First-principles data

- LaYAl2 [Amm2], on the lattice of LaYGa2: optPBE-vdW theoretical Eg 0.0 eV
- ordered PtS0.5Se1.5 [P-3m1]: HSE06 theoretical Eg 0.3 eV
- YNbO4 [P2/c]: HSE06 theoretical Eg 5.0 eV [experimental value: YNbO4 (monoclinic fergusonite, C2/c): band gap = 4.55 eV (powder, UV-vis diffuse reflectance)]
- RbInSnBr6 [P312]: r2SCAN theoretical Eg 2.3 eV
- ordered In0.25Al0.75N [P3m1]: PBEsol theoretical Eg 1.4 eV
- ordered Ta0.5Nb0.5Te [P-62m]: HSE06 theoretical Eg 0.0 eV
- Ag3Sn [Pm-3m]: optB88-vdW theoretical Eg 0.0 eV [experimental value: Ag3Sn (Pmmn): band gap = 0 eV (a metal, no gap)]
- Lu2O2S [P-3m1], on the lattice of Sc2O2S: PBEsol theoretical Eg 3.0 eV [experimental value: Lu2O2S (P-3m1): optical gap = 4.48 eV (at an unstated temperature, by diffuse reflectance, on a powder)]
- ordered Cs0.5K0.5InO [Cm], +2.4% shear strain between [001] and [010]: HISS theoretical Eg 1.4 eV
- BaO2 [Cmcm]: DD-r²SCANH theoretical Eg 5.9 eV
- Co3InC [Pm-3m]: PBEsol+SOC theoretical Eg 0.0 eV
- ordered CaCuP0.5As0.5 [P-6m2]: HSE06 theoretical Eg 0.6 eV
- BaMgO2 [P4/nmm]: HSE06 theoretical Eg 4.2 eV
- sinoite (Si2N2O), +0.8% biaxial strain in the (100) plane: r²SCAN+D3(BJ)-ATM theoretical Eg 5.6 eV
- AgAuIn4 [P4/mmm], on the lattice of NiAuIn4: r2SCAN theoretical Eg 0.0 eV
- CaAl2S4 [I422]: PBEsol+SOC theoretical Eg 3.3 eV [experimental value: CaAl2S4 (Fddd): optical gap = 4.83 eV (at 13 K, by optical absorption, on a single crystal)]
- Zr2Al [I4/mmm], on the lattice of Ti2Al: HISS+SOC theoretical Eg 0.0 eV [experimental value: unstrained Zr2Al (phase not stated): band gap = 0 eV (metallic, no gap)]
- MgTe [P42/mnm], at 1.5 GPa: HSE06 theoretical Eg 3.4 eV [experimental value: MgTe (phase not stated) at ambient pressure: band gap = 3.49 eV]
- CaLuSeS [R3m]: HSE12s theoretical Eg 0.0 eV
- SnAgIn [P4/nmm]: optB88-vdW theoretical Eg 0.0 eV
- Na2Pd3O4 [Immm], -2% uniaxial strain along [001]: optB88-vdW theoretical Eg 0.3 eV
- AuLi [Pmma]: HSE12 theoretical Eg 0.0 eV
- HfPt2Au [P4/mmm], on the lattice of HfPt2Ni: PBEsol theoretical Eg 0.0 eV
- ordered In0.5Al0.5BN2 [Pm], -2.25% uniaxial strain along [001]: revPBE0 theoretical Eg 4.4 eV